Calculated properties

trigonal ordered In$_{0.5}$Ga$_{0.5}$Sb(11$\bar{2}$0) (P3m1, #156), 9.1 Å film by r²SCAN -> calculated E$_{g}$ 1.13 eV [experiment: bulk In0.5Ga0.5Sb (alloy, F-43m): band gap 0.34 eV]
Al4Sb3P (P-43m) by GW (G0W0 from PBE) -> calculated E$_{g}$ 1.34 eV
orthorhombic Li$_{2}$PdO$_{2}$(010) (Immm, #71), 3.8 Å film by HSE06@PBE -> calculated E$_{g}$ 3.18 eV
bcc In(110), 15.7 Å film by PW91 -> calculated E$_{g}$ 0.00 eV [experiment: bulk In (I4/mmm): band gap 0 eV (a metal, no gap)]
baddeleyite-type NbNO (P21/c), (001) surface, 7.6 Å film by PBE0@PBE -> calculated E$_{g}$ 3.65 eV [experiment: NbNO (P21/c): band gap 2.1 eV (film)]
tetragonal TlSe(101) (I4/mcm, #140), 5.2 Å film by PBE -> calculated E$_{g}$ 0.68 eV [experiment: bulk TlSe (I4/mcm): band gap 0.74 eV (298 K)]
B3N2As (Imm2), (100) surface, 8.6 Å film by PBE -> calculated E$_{g}$ 1.53 eV
tetragonal Ni$_{2}$MnGa(100) (I4/mmm, #139), 5.6 Å film by PBE -> calculated E$_{g}$ 0.00 eV [experiment: bulk Ni2MnGa (phase not stated): band gap 0 eV (metallic, no gap)]